Computed values

[r²SCAN] ScIn3S6 (space group R3): softest optical mode frequency at q = 0 (negative if unstable) = 71.78 1/cm, average ε∞ = 7.749, static refractive index n(0) averaged over directions = 2.784, birefringence (ne − no) = -0.021
[HSE] zircon-type LuPO4 (space group I41/amd), -1.5% uniaxial strain along [001]: computed min. direct gap = 8.124 eV; vs lab value: unstrained LuPO4 (I41/amd): optical gap = 8.6 eV (host exciton creation energy)
[BEEF-vdW] HfTi2GaB (space group P4/mmm): heat of formation = -0.37 eV per atom
[rVV10] Zr2SiAsTe2 (space group P-4m2): average volume per atom = 24.1 Å³ per atom
[r²SCAN] YGaO3 (space group Pcca): low-frequency dielectric constant = 19.4
[HISS] CuPdAs (space group P4/nmm): softest optical mode frequency at q = 0 (negative if unstable) = 55.97 1/cm
[r2SCAN+rVV10] ZnTlInSnP4 (space group I-4): average volume per atom = 24.3 Å³ per atom
[r2SCAN+D3(BJ)] TiS2 (space group R3m), on the lattice of TiSe2: softest optical mode frequency at q = 0 (negative if unstable) = 53.54 1/cm
[SCAN+rVV10] InAl3P2As2 (space group Pmm2): computed min. direct gap = 1.611 eV
[GGA-PBEsol] LaSc2Ga3 (space group P4/mmm), +1.6% biaxial strain in the (001) plane: softest optical mode frequency at q = 0 (negative if unstable) = 76.42 1/cm
[MACE-MPA-0 (machine-learned potential)] MnIrTe (space group F-43m): softest optical mode frequency at q = 0 (negative if unstable) = 160.6 1/cm
[WC] YCu4Ag (space group F-43m): DOS within ~0.2 eV of EF = 0.570 states/eV per atom
[WC] Rb2TlKH4 (space group Cmmm), on the lattice of CsRb2KH4: computed min. direct gap = 2.058 eV
[HSE] BaLaSc2O6 (space group Fm-3m): incompressibility = 149 GPa
[HSE] NbTi3N4 (space group Pmmm): computed energy gap = 0.00 eV
[GGA-PBEsol] Lu6N3S2O (space group C2/m): computed energy gap = 0.00 eV